First-principles data

Ag$_{3}$Sn [P-6m2], external pressure of 10 GPa by r2SCAN → density of states within about 0.2 eV of the Fermi energy 0.244 states/eV per atom, Fermi velocity averaged over the Fermi surface 13.12 10⁵ m/s
Ga$_{3}$AsSb$_{2}$ [I-4m2] by PBE → volume 28.3 Å³/atom
TiHfGe2Si2 [C2] by SevenNet-l3i5 (machine-learned potential) → ΔE$_{f}$ -0.46 eV/atom
IrAsS [Pmn21] by PET-MAD-S 1.6 (machine-learned potential) → G$_{Hill}$ 93.23 GPa, E$_{Hill}$ 232.1 GPa, ν (Hill average) 0.245, v$_{L}$ (polycrystal) 5.317 km/s, transverse sound velocity v$_{t}$ of the polycrystalline aggregate 3.090 km/s, θ$_{D}$ from the mean sound velocity 397.3 K
Co$_{4}$GeSi$_{3}$ [R3], (0001) biaxial strain, ε = +1% by MACE-MPA-0 (machine-learned potential) → volume 11.3 Å³/atom
SrPbHfZrO$_{6}$ [R3m] by HSE06@PBE → calculated energy gap 5.14 eV
half-Heusler ScPtSb by SevenNet-0 (machine-learned potential) → ΔE$_{f}$ -1.19 eV/atom
SbGaN$_{2}$ [R3m] by RPBE (remark: doubtful: the gap is so narrow that the bands may be crossed or inverted) → calculated energy gap 0.10 eV
PtCo2NiB4 [Pm], -0.5% biaxial strain in the (100) plane by PBEsol → density of states within about 0.2 eV of the Fermi energy 0.523 states/eV per atom, strain energy E$_{s}$ 0.532 meV atom⁻¹, avg. in-plane stress (+ = tension) -1.967 GPa
La4CdOS6 [P63mc] by PET-OMat-S (machine-learned potential) → elastic tensor component C$_{44}$ 24.62 GPa, ν (Hill average) 0.318, v$_{L}$ (polycrystal) 4.429 km/s, transverse sound velocity v$_{t}$ of the polycrystalline aggregate 2.289 km/s, θ$_{D}$ from the mean sound velocity 269.0 K
Ga2AlN3 [P3m1], P3m1 order with 33% unlike pairs by HSE06 (remark: doubtful: it includes the strain energy of another functional's geometry) → energy measured from that of the P3m1 ordering with an unlike-pair fraction of 17% 0.671 meV atom⁻¹
Ta2W3N5 [P-6m2] by LDA (remark: doubtful: it includes the strain energy of another functional's geometry) → ΔE$_{f}$ -0.90 eV/atom
Ta$_{2}$NbMo$_{2}$C$_{5}$ [I4/mmm] by PET-OMat-S (machine-learned potential) → bulk elastic modulus 306 GPa
Pt [Im-3m] by PBEsol → density of states within about 0.2 eV of the Fermi energy 1.011 states/eV per atom, Fermi velocity averaged over the Fermi surface 6.545 10⁵ m/s
TaNiAl$_{2}$ [I4/mmm], external pressure of 6 GPa by PBEsol → dilatation ΔV/V -3.506 %
Nb$_{4}$CO$_{3}$ [Pmmm] by SevenNet-0 (machine-learned potential) → ΔE$_{f}$ -1.17 eV/atom
AlSc2GaN4 [C2/m] by PBE (remark: doubtful: it includes the strain energy of another functional's geometry) → ΔE$_{f}$ -1.21 eV/atom
YAlO3 [R-3c] by LDA → calculated minimum direct band gap 5.147 eV
Ba$_{2}$TiSnO$_{6}$ [Fm-3m] by PBE (remark: doubtful) → hole effective mass (harmonic mean over directions) 1.085 m0
HgZnS$_{2}$ [P6$_{3}$mc] by PBEsol → effective mass of electrons 0.06 m0
wurtzite SiGe [P63mc] by GFN1-xTB (tight binding) → total energy with respect to the Pmma structure 27.28 meV atom⁻¹
β-GaSe [P6$_{3}$/mmc], (0001) biaxial strain, ε = -0.75% by PET-MAD-S 1.6+D3(BJ) (machine-learned potential) (remark: without LO-TO splitting) → top zone-centre optical mode 307 cm⁻¹; vs observed: unstrained GaSe (hexagonal layered (beta), P63/mmc): highest zone-centre phonon 306.4 cm⁻¹ (single crystal, Raman scattering)
ScVMo$_{2}$ [P2/m], +3% (010) biaxial strain, out-of-plane dimension fixed by PET-MAD-S 1.6 (machine-learned potential) → strain energy E$_{s}$ 29.42 meV atom⁻¹, avg. in-plane stress (+ = tension) 9.010 GPa
MnZn$_{2}$Te$_{3}$ [Imm2] by PBE (remark: not the ground state) → largest atomic spin magnetic moment 4.233 μ_B, hole effective mass (harmonic mean over directions) 0.187 m0